{"compound": "rhombohedral In₂S₃", "space_group": "R3̄c, #167", "system": "under biaxial strain of -3% in the (112̄0) plane", "method": "MACE-MPA-0 (machine-learned potential)", "atomic volume [A^3/atom]": 22, "measured": "unstrained In2S3 (R-3c): volume 21.83 Å³/atom (diffraction)"}